{"compound": "Sn2Pd3Sc2", "space_group": "R3m", "method": "LDA", "formation energy from the elements [eV/atom]": -0.91}
{"compound": "BaSBr", "space_group": "Immm", "method": "PET-OMAD-S+D3(BJ) (machine-learned potential)", "bulk modulus B_0 [GPa]": 28}
{"compound": "Ga3RuMg2", "space_group": "R-3m", "system": "ε_biax = -3% in the (0001) plane", "method": "PBEsol", "density of states within about 0.2 eV of the Fermi energy [states/eV per atom]": 0.360, "ΔE vs. the undeformed cell [meV per atom]": 18.01, "direction-averaged in-plane stress σ_ip (positive for tension) [GPa]": -6.286}
{"compound": "tin sesquioxide", "space_group": "R-3", "method": "rVV10", "lowest zone-center optical phonon frequency (negative if imaginary) [cm-1]": 108.5}
{"compound": "Al2GaYN4", "space_group": "Cm", "method": "LDA", "conduction-band effective mass [m₀]": 0.25}
{"compound": "ZnAg2GeS4", "space_group": "I-42m", "method": "PBEsol", "formation energy from the elements [eV/atom]": -0.37, "experiment": "ZnAg2GeS4 (phase not stated): formation enthalpy = -449.2 kJ/mol (298 K)"}
{"compound": "Zn2HfSnO6", "space_group": "R3", "method": "HSE06", "remark": "doubtful", "m_h* (harmonic average over directions) [m₀]": 1.992}
{"compound": "VWS3Se", "space_group": "P3m1", "method": "SCAN+rVV10", "formation energy from the elements [eV/atom]": -0.90}
{"compound": "cesium tetrafluoroaluminate", "space_group": "P4/mmm", "method": "HSE06+BSE", "exciton binding energy (lowest direct state) [eV]": 1.406, "lowest bright exciton energy [eV]": 8.457, "BSE refractive index at 589 nm": 1.541}
{"compound": "Hf2TaTi3N6", "space_group": "R32", "method": "r²SCAN", "density of states within about 0.4 eV of the Fermi energy [states/eV per atom]": 0.354}
{"compound": "NiAs-type NbS", "space_group": "P63/mmc", "method": "r²SCAN", "D_calc [g cm⁻³]": 6.646, "average nearest-neighbor distance [Å]": 2.524, "length of lattice vector a [Å]": 3.299, "lattice constant c [Å]": 6.626, "avg. NN distance at the Nb site (6 neighbors) [Å]": 2.524, "experiment": "a = 3.32, c = 6.46 Å (NiAs type, 298 K)"}
{"compound": "ordered In0.2Ga0.2Al0.6N", "space_group": "R3m", "method": "PBE0", "calculated electronic band gap [eV]": 2.97}
{"compound": "InSbO3", "space_group": "R3m", "method": "PBEsol", "Debye temperature Θ_D from the average sound velocity [K]": 269.7}
{"compound": "Heusler VGaFe2", "system": "ε_biax = -1.5% in the (001) plane", "method": "r²SCAN", "direction-averaged in-plane stress σ_ip (positive for tension) [GPa]": -7.226}
{"compound": "PbAuAs", "space_group": "P3m1", "method": "PBEsol", "remark": "doubtful", "mean Fermi speed [10⁵ m/s]": 9.445}
{"compound": "Na2BiInSe4", "space_group": "P2/m", "method": "r²SCAN", "m_h* (harmonic average over directions) [m₀]": 0.731}
{"compound": "NbBiSr2O6", "space_group": "R-3", "method": "r²SCAN", "formation energy from the elements [eV/atom]": -2.68}
{"compound": "In2B2PSbAs2", "space_group": "Pm", "method": "PBEsol", "Poisson's ratio ν_H in the Hill approximation": 0.422, "empirical Vickers hardness estimate [GPa]": 1.869, "aggregate compressional wave velocity V_P [km s⁻¹]": 4.030, "v_t (polycrystal) [km s⁻¹]": 1.483, "Debye temperature Θ_D from the average sound velocity [K]": 183.4}
{"compound": "Sr2Zn3", "space_group": "P-3m1", "method": "HSE06", "remark": "doubtful: it includes the strain energy of another functional's geometry", "formation energy from the elements [eV/atom]": -0.15}
{"compound": "Pd2BaGe", "space_group": "R-3m", "method": "BEEF-vdW", "remark": "doubtful", "mean Fermi speed [10⁵ m/s]": 5.309}
{"compound": "MnIn", "space_group": "P6/mmm", "method": "PET-OMat-S (machine-learned potential)", "remark": "without LO-TO splitting", "highest optical phonon frequency at Γ [cm-1]": 210}
{"compound": "ordered Hf0.5Zr0.5Se5", "space_group": "Amm2", "method": "LDA", "remark": "doubtful: it includes the strain energy of another functional's geometry", "mixing energy relative to ZrSe5 and HfSe5 in the Cmcm structure [meV per atom]": -0.090}
{"compound": "MgCdVO4", "space_group": "Cm", "method": "PET-OMat-S (machine-learned potential)", "lowest zone-center optical phonon frequency (negative if imaginary) [cm-1]": 88.78}
{"compound": "SrCaMgAsP", "space_group": "Cmc21", "method": "PBEsol", "G_H [GPa]": 32.42, "polycrystalline Young's modulus (Hill) [GPa]": 79.10, "Poisson's ratio ν_H in the Hill approximation": 0.220, "aggregate compressional wave velocity V_P [km s⁻¹]": 5.127, "v_t (polycrystal) [km s⁻¹]": 3.072}
{"compound": "RhHfP", "space_group": "P-62m", "method": "revTPSS", "density of states within about 0.2 eV of the Fermi energy [states/eV per atom]": 0.387}
{"compound": "In3MgBa2", "space_group": "Cm", "system": "pressure: 1 GPa", "method": "r²SCAN", "density of states within about 0.2 eV of the Fermi energy [states/eV per atom]": 0.485}
{"compound": "NbRhSn", "space_group": "F-43m", "system": "+0.75% uniaxial strain along [111]", "method": "PBEsol", "cell volume per atom [Å³/atom]": 19.2, "experiment": "unstrained NbRhSn (F-43m): volume = 19.21 Å³/atom (diffraction)"}
{"compound": "L1₁-ordered CuPt", "method": "HSE03", "calculated electronic band gap [eV]": 0.00}
{"compound": "Rh3IrMo4", "space_group": "I4/mmm", "method": "PBEsol", "cell volume per atom [Å³/atom]": 14.3}
{"compound": "AlGaO3", "space_group": "R3m", "system": "pressure: 1 GPa", "method": "rev-vdW-DF2", "remark": "without LO-TO splitting", "highest optical phonon frequency at Γ [cm-1]": 748}
{"compound": "CsKLi2ZrSe4", "space_group": "P2", "system": "-3% uniaxial strain along [100], other dimensions held", "method": "r²SCAN", "lowest zone-center optical phonon frequency (negative if imaginary) [cm-1]": 28.62, "⟨ε_∞⟩": 3.862, "directionally averaged long-wavelength refractive index": 1.965}
{"compound": "Zr4CN3", "space_group": "R-3m", "method": "PET-MAD-S 1.6 (machine-learned potential)", "remark": "without LO-TO splitting", "highest optical phonon frequency at Γ [cm-1]": 560}